Calculated properties

With r2SCAN, we obtain for NaO₂Sc in I4₁/amd, tetragonal a volume of 11.3 Å³ per atom. In the lab, NaO2Sc (R-3m) shows a volume of 11.77 Å³/atom (diffraction).